First-principles data

formula & symmetry & system & theory & remark & result & lab value \\
\hline
211 MAX phase Nb2AlC & - & -1.5% (10-10) biaxial strain & DFT-PBEsol & - & c 13.64 angstrom; calculated density 6.650 g/cm³; mean distance to the closest neighbouring atom 2.320 angstrom; d_min(Nb–first shell) 2.155 angstrom; longest Nb bond length in the first coordination shell 2.174 angstrom; relative change in the (10-10) interplanar spacing 1.052 % & unstrained Nb2AlC (P63/mmc): a = 3.107, c = 13.888 Å (X-ray diffraction), density 6.44 g/cm³ (ceramic) \\
hcp lanthanum & No. 194 & -0.75% (10-10) biaxial strain & DFT (r2SCAN) & - & c 5.963 angstrom; calculated density 6.141 g/cm³; mean distance to the closest neighbouring atom 3.706 angstrom; d_min(La–first shell) 3.706 angstrom; longest La bond length in the first coordination shell 3.826 angstrom; relative change in the (10-10) interplanar spacing 0.560 % & unstrained La (α-La type, P63/mmc): density 6.15 g/cm³ (298 K) \\
tetragonal PTO & - & -1% (001) biaxial strain & DFT-PBEsol & doubtful & c 4.407 angstrom & unstrained PbTiO3 (tetragonal perovskite, P4mm): a = 3.904, c = 4.15 Å (298 K) \\
B2AsSb & P-4m2 & +2% biaxial strain in the (100) plane & DFT-PBEsol & - & c 5.121 angstrom; calculated density 5.585 g/cm³; mean distance to the closest neighbouring atom 2.159 angstrom; d_min(Sb–first shell) 2.243 angstrom; longest Sb bond length in the first coordination shell 2.262 angstrom; relative change in the (100) interplanar spacing -0.578 % & - \\
YSeH & No. 187 & ε_[11-20] = +1.6%, uniaxial & DFT-PBEsol & - & c 3.841 angstrom; calculated density 5.791 g/cm³; mean distance to the closest neighbouring atom 2.425 angstrom; d_min(Se–first shell) 2.899 angstrom; longest Se bond length in the first coordination shell 2.935 angstrom; average lateral strain -0.312 % & unstrained YSeH (P-6m2): c = 3.888 Å \\
3R-cuprous aluminate & - & ε_[11-20] = +0.75%, uniaxial & DFT-PBEsol & - & c 16.91 angstrom; calculated density 5.099 g/cm³; mean distance to the closest neighbouring atom 1.868 angstrom; d_min(Al–first shell) 1.905 angstrom; longest Al bond length in the first coordination shell 1.914 angstrom; average lateral strain -0.130 % & unstrained CuAlO2 (delafossite, R-3m): a = 2.858, c = 16.958 Å; unstrained CuAlO2 (rhombohedral, R-3m): density 5.104 g/cm³ (X-ray) \\
HfSiC2 & P-4m2 & -3% uniaxial strain along [100] & DFT-PBEsol & - & c 4.858 angstrom; calculated density 7.532 g/cm³; mean distance to the closest neighbouring atom 1.972 angstrom; d_min(C–first shell) 1.911 angstrom; longest C bond length in the first coordination shell 2.133 angstrom; average lateral strain 0.674 % & - \\
alpha-rhombohedral boron & - & -1.6% (10-10) biaxial strain & DFT-PBEsol & - & c 12.30 angstrom; calculated density 2.576 g/cm³; mean distance to the closest neighbouring atom 1.705 angstrom; d_min(B–first shell) 1.644 angstrom; longest B bond length in the first coordination shell 1.993 angstrom; relative change in the (10-10) interplanar spacing 0.533 % & unstrained B (alpha-rhombohedral, R-3m): a = 4.909, c = 12.57 Å (single crystal, 90 K, hexagonal setting, single-crystal X-ray diffraction); unstrained B (black): density 2.34 g/cm³ \\